Computed values

Crystal; Space group; System; Method; V/N [Å3/atom]; experiment
AgHgSbS3; Cc; -; DFT (PBEsol); 22.3; -
Sn2Cd2SSe3; Pm; -; rev-vdW-DF2; 24.6; -
GaScBN3; P3m1; -; PET-OMAD-S (machine-learned potential); 10.4; -
MgZn3O4; P3m1; +0.8% biaxial strain in the (0001) plane; PET-OMat-S (machine-learned potential); 12.5; -
barium zirconium tin oxide (Ba2ZrSnO6); P4/mmm; P4/mmm-type order, 33% pairs of dissimilar atoms; rigid-ion Morse (force field); 14.4; -
Ti2MoCN2; P-3m1; -; MACE-MPA-0 (machine-learned potential); 10.0; -
Co3Pd2Ni2; R3m; -1.6% biaxial strain in the (0001) plane; PET-OMat-S (machine-learned potential); 12.0; -
indium aluminum nitride (InAlN2); R3m; -; DFT (PBEsol); 12.9; -
LiOH; R3m; -4.5% uniaxial strain along [0001]; SevenNet-l3i5 (machine-learned potential); 7.9; unstrained LiOH (P4/nmm): volume = 9.08 Å³/atom (diffraction)
zirconium hafnium selenide (Zr4HfSe10); Immm; -; DFT (r2SCAN); 23.7; -
tantalum niobium nitride (TaNbN2); P-6m2; under biaxial strain of -3.6% in the (0001) plane; MACE-MPA-0 (machine-learned potential); 10.4; -
GaSb; P4/mmm; -; SCAN; 23.2; -
Ga4N3Sb; Amm2; -; DFT (PBEsol); 15.6; -
zirconium tantalum chloride (ZrTaCl6); Fm-3m; -; SevenNet-0 (machine-learned potential); 30.3; -
SnHf3Se8; P-4; -; PET-MAD-S 1.6 (machine-learned potential); 33.1; -
europium niobium oxide (EuNb2O6); P4/mmm; -; DFT (PBEsol); 13.5; -